First-principles data

[SevenNet-0 (machine-learned potential)] Hf4MgN2Se (#187): volume = 16 Å³/atom
[DFT (r2SCAN)] LaIrFeB2 (I-4m2): volume = 15 Å³/atom
[DFT (LDA)] AlW5 intermetallic (#12): volume = 15 Å³/atom
[DFT (PBEsol)] thoreaulite (Ta2SnO6), (010)-plane biaxial strain: -3%: volume = 12 Å³/atom [lab value: unstrained Ta2SnO6 (Cc): volume = 12.85 Å³/atom (diffraction)]
[DFT (PBEsol)] Ni12AlAgCu2 (P-1), +3% biaxial strain in the (010) plane: volume = 11 Å³/atom
[DFT (PBEsol)] Sc4TeS2 (#63): volume = 20 Å³/atom
[optB88-vdW] Sc4BSb2 (#139): volume = 22 Å³/atom
[DFT (r2SCAN)] SrCaAg4Ge2S8 (P222): volume = 22 Å³/atom
[MS-B86bl] Ta2In intermetallic (#139): volume = 19 Å³/atom
[PET-OMat-S (machine-learned potential)] Sc6TeSSe (#8): volume = 22 Å³/atom
[SOGGA] Cd2Hg3S5 (R3m), -1.2% uniaxial strain along [1-100]: volume = 25 Å³/atom
[rMS-RPBEl] CaRhAs (P213): volume = 22 Å³/atom
[WC] Rb2TaBr6 (Fm-3m): volume = 31 Å³/atom
[SevenNet-0+D3(BJ) (machine-learned potential)] titanium dioxide (#141): volume = 25 Å³/atom [lab value: TiO2 (P42/mnm): volume = 10.40 Å³/atom (diffraction)]
[DFT (PBEsol)] WGa8 intermetallic (#139): volume = 16 Å³/atom
[SevenNet-0 (machine-learned potential)] MoP2 (Cmc21), +1.6% biaxial strain in the (001) plane: volume = 15 Å³/atom
[hybrid DFT (HSE06)] 9R perovskite barium metasilicate: volume = 12 Å³/atom
[r²SCAN+D3(BJ)] SnSSe (#46), Ima2 ordering, 71% unlike pairs: volume = 31 Å³/atom
[DFT (r2SCAN)] YScTi4Co2 intermetallic (#6): volume = 18 Å³/atom
[DFT (r2SCAN)] Pb2SnTiO6 (Fm-3m), +2.25% biaxial strain in the (001) plane: volume = 13 Å³/atom
[MACE-MPA-0 (machine-learned potential)] Ni3Sn (P63/mmc): volume = 13 Å³/atom [lab value: volume = 12.89 Å³/atom (diffraction)]
[DFT (PBEsol)] La2Sc2HfZrPt4 (#21): volume = 22 Å³/atom
[hybrid DFT (HSE06)] MgCd3ZnS3Se2 (Cm), Cm order with 42% unlike pairs: volume = 25 Å³/atom
[PET-OMAD-S (machine-learned potential)] La6TiNbBi10 intermetallic (#162): volume = 29 Å³/atom